Calculations on MoSSe (#187) with LDA yield a volume per atom of 18 Å3/atom.

Calculations on Hg3SeTe2 (P3m1) (-3.6% uniaxial strain along [0001]) with optB88-vdW yield a volume per atom of 34 Å3/atom.

Calculations on 3C-SiC (F-43m) (+1.2% uniaxial strain along [001]) with GFN1-xTB (tight binding) yield a volume per atom of 11 Å3/atom. Experiment gives unstrained SiC (F-43m) a volume of 10.35 Å³/atom (diffraction).

With GGA-PBE, we obtain for Pb2Bi intermetallic (#191) a volume per atom of 32 Å3/atom.

Calculations on β-indium(II) selenide with LDA yield a volume per atom of 28 Å3/atom.

Calculations on PtNiRuSi6 (platinum nickel ruthenium silicide) (#44) with revPBE yield a volume per atom of 15 Å3/atom.

With MACE-MPA-0 (machine-learned potential), we obtain for wurtzite magnesium selenide (#186) (+3% biaxial strain parallel to (11-20)) a volume per atom of 28 Å3/atom.

With GGA-PBE, we obtain for Li2ScTaS4 (P2/m) (+1.5% uniaxial strain along [010]) a volume per atom of 17 Å3/atom.

With GGA-PBEsol, we obtain for α-trizinc diphosphide (#137) a volume per atom of 18 Å3/atom. Experiment gives it a volume of 18.59 Å³/atom (diffraction).

With GGA-PBEsol, we obtain for PbCaTi2O6 (P4/mmm) (at 1.5 GPa) a volume per atom of 12 Å3/atom.

With EAM (force field), we obtain for PtCu4 (Immm) (+1.6% biaxial strain in the (001) plane) (remark: doubtful: it relaxed to a cell whose proportions differ from the given one's by over 8%) a volume per atom of 12 Å3/atom.

With PET-OMAD-S (machine-learned potential), we obtain for W3Al5 intermetallic (#47) a volume per atom of 15 Å3/atom.